DFT results

compound, space group, case, theory, remark, result, observed
CoWF6, R-3, -, PBEsol, -, lowest optical phonon at the zone centre (negative if imaginary) 88.87 cm⁻¹, -
SiSn, Cm, at 1.5 GPa, GFN1-xTB (tight binding), doubtful: this method may have relaxed the cell to another structure than the given one; without LO-TO splitting, highest zone-center phonon 488 cm-1, -
CoAlGe, P4/nmm, "+2% biaxial strain in the (110) plane, other dimensions held", PBEsol, without LO-TO splitting, highest zone-center phonon 328 cm-1, -
Hf3Zr, P-6m2, -, PET-OMat-S (machine-learned potential), -, volume 22.6 Å³/atom, -
TaRuN, P4/nmm, -, LDA, -, density of states within about 0.2 eV of the Fermi level 0.702 states/eV per atom, -
Cu2HgZrSe2Te2, Fmm2, "(100) in-plane biaxial strain of +2%, no out-of-plane cell relaxation", r²SCAN, -, "energy relative to the unstrained cell 8.055 meV/atom; mean in-plane stress, positive in tension 2.260 GPa", -
SnVAsO6, P312, -, HISS, not the ground state, magnetic moment 0.22 μB/atom, -
B6P2AsSb3, P3m1, -2.4% biaxial strain in the (10-10) plane, PBEsol, -, lowest optical phonon at the zone centre (negative if imaginary) 62.37 cm⁻¹, -
Ta2Zr2VN5, P-6m2, -, PET-OMat-S (machine-learned potential), -, bulk modulus 278 GPa, -
PtAu, R-3m, -, LDA, -, density of states within about 0.4 eV of the Fermi level 0.702 states/eV per atom, -
ZnWN2, P63/mmc, "biaxial ε∥ = -0.75%, (10-10) plane", PBEsol on HSE06 bands with spin–orbit coupling, -, "electron mobility at 300 K (mean over directions) 102.8 cm²/(V s); electron mobility at 300 K (in the strained plane, on average) 110.4 cm²/(V s); electron mobility at 300 K (normal to the strained plane) 87.47 cm²/(V s); hole mobility at 300 K (mean over directions) 84.65 cm²/(V s); hole mobility at 300 K (in the strained plane, on average) 82.32 cm²/(V s); hole mobility at 300 K (normal to the strained plane) 89.31 cm²/(V s)", -
Y2HfN, Immm, -, PBEsol, -, formation energy -0.89 eV/atom, -
RbHI2, I4/mcm, -, PBEsol, -, shear modulus (Hill average) 5.13 GPa; Young's modulus (Hill average) 13.11 GPa; elastic constant C11 18.99 GPa; elastic constant C12 9.67 GPa; elastic constant C13 5.94 GPa, -
LiNi2IO6, R3, -, CAM-B3LYP, -, lowest optical phonon at the zone centre (negative if imaginary) 173.7 cm⁻¹, -
MgAgSe2O6, C2/m, [100] axis strained uniaxially by +1.2%, PBEsol, -, "density of states within about 0.2 eV of the Fermi level 0.232 states/eV per atom; energy relative to the unstrained cell 0.155 meV/atom; uniaxial stress, positive in tension 0.306 GPa", -
Sr2Mg3O5, Immm, [001] axis strained uniaxially by +1.6%, r²SCAN, -, calculated smallest direct gap 2.448 eV, -
Sc2Te, P4/nmm, -, HSE03, doubtful: it relaxed to a cell whose proportions differ from the given one's by over 8%, bulk modulus 28 GPa, -
cinnabar-type HgSe, P3221, -, PBEsol, -, volume 25.4 Å³/atom, HgSe (F-43m): volume = 28.07 Å³/atom (diffraction)
InB4N3P2, Cm, -, RPA@r2SCAN, doubtful: it includes the strain energy of another functional's geometry, formation energy -0.30 eV/atom, -
LuRhH6, R-3m, -, PBEsol, -, lowest optical phonon at the zone centre (negative if imaginary) 59.25 cm⁻¹, -
InSnSb, P3m1, -1.5% uniaxial strain along [0001], LAK, -, density of states within about 0.2 eV of the Fermi level 0.358 states/eV per atom, -
Ti3Ag, P63/mmc, -, PBEsol, -, volume 16.5 Å³/atom, Ti3Ag (P4/mmm): volume = 17.31 Å³/atom (diffraction)
Nb9Fe2Ru, C2/m, "biaxial ε∥ = +1%, (001) plane", r²SCAN, -, lattice constant a 9.126 Å; lattice constant b 6.437 Å; lattice constant c 7.066 Å; density 8.863 g/cm³; mean distance to the nearest neighbour 2.736 Å; shortest distance from Ru to its first shell of neighbours 2.776 Å, -
Cs2CaCd2S4, C2/m, [100] axis strained uniaxially by +2.4%, PBEsol, -, lowest optical phonon at the zone centre (negative if imaginary) 40.86 cm⁻¹; mean electronic relative permittivity 4.778; long-wavelength refractive index (mean over directions) 2.186, -
Pd3Sn, Pmmn, -, HSE06, -, volume 15.9 Å³/atom, Pd3Sn (Pm-3m): volume = 15.71 Å³/atom (diffraction)
ordered Hf0.5Zr0.5Zn, P4/mmm, -, SCAN+rVV10, -, density of states within about 0.2 eV of the Fermi level 0.244 states/eV per atom; mean Fermi velocity 3.511 10⁵ m/s, -
Na3VS2Se2, Cmm2, -, vdW-DF2, -, volume 41.9 Å³/atom, -
Sr3Se2Te, P-3m1, -, PBEsol, without LO-TO splitting, highest zone-center phonon 175 cm-1, -
L10 FePt, -, under 3 GPa pressure, MACE-MPA-0 (machine-learned potential), without LO-TO splitting, highest zone-center phonon 202 cm-1, -
AgAlSiS4, I-4, -, PBEsol, -, elastic Debye temperature 296.1 K, -
HgZn3Se2Te2, R3m, -, HSE06, -, volume 27.6 Å³/atom, -
AgSiP, R3m, -, PBEsol, -, formation energy -0.03 eV/atom, -